- Be2Os3V3 (#155): r²SCAN density 12.53 g cm⁻³, cohesive energy (E_coh) 6.07 eV per atom, N(E_F) 0.43 per eV per atom
- SrGaSiH (P3m1): GGA-PBE volume per atom 19.0 Å3/atom [measured: volume 19.00 Å³/atom (diffraction)]